Calculated properties

## Zr₂NbN₃ in P-3m1, No. 164, (11-20) biaxial strain, ε = +1.2%
DFT (PBE) results
atomic volume: 12 Å^3/atom

## B2 cesium chloride
DFT (PBEsol) results
atomic volume: 34 Å^3/atom
experiment: volume = 35.04 Å³/atom (diffraction)

## ordered Sn₀.₂Si₀.₈C in P3m1, No. 156, (0001) biaxial strain, ε = +1.6%
DFT (LDA) results
atomic volume: 11 Å^3/atom

## cubic potassium tantalate
DFT (PBE) results
atomic volume: 13 Å^3/atom
experiment: volume = 12.69 Å³/atom (298 K, diffraction)

## ordered Sc₀.₅In₀.₅N in Pmn2₁, No. 31
DFT (LDA) results
atomic volume: 15 Å^3/atom

## Al₃PAs₂ in P3m1, No. 156
AM05 results
atomic volume: 22 Å^3/atom

## SnZrTi2O8 in P-4m2
MACE-MPA-0 (machine-learned potential) results
atomic volume: 11 Å^3/atom

## Mo₂CB in R-3m, No. 166
DFT (r2SCAN) results
atomic volume: 11 Å^3/atom

## Li₃Ag in Fm-3m, No. 225
revTPSS results
atomic volume: 17 Å^3/atom

## Pd₃AuInSn in P3m1, No. 156
DFT (PBE) results
atomic volume: 18 Å^3/atom

## wurtzite BP in P63mc
GFN1-xTB (tight binding) results
atomic volume: 12 Å^3/atom
experiment: BP (F-43m): volume = 11.68 Å³/atom (diffraction)

## MgSr₂TeO₆ in P4/mmm, No. 123
r2SCAN+D4 results
atomic volume: 13 Å^3/atom

## Mn₃PtCu₂Al₆ in P2/m, No. 10, external pressure of 4.5 GPa
DFT (PBE) results
atomic volume: 13 Å^3/atom

## Ti₂VMn₂Zn₃ in Amm2, No. 38, (001) biaxial strain, ε = +1%
MACE-MPA-0 (machine-learned potential) results
atomic volume: 14 Å^3/atom

## RuCoSi₂ in P2₁, No. 4, (001) biaxial strain, ε = -2%
MACE-MPA-0 (machine-learned potential) results
atomic volume: 12 Å^3/atom

## Pt3B in Pnma
SevenNet-0 (machine-learned potential) results
atomic volume: 14 Å^3/atom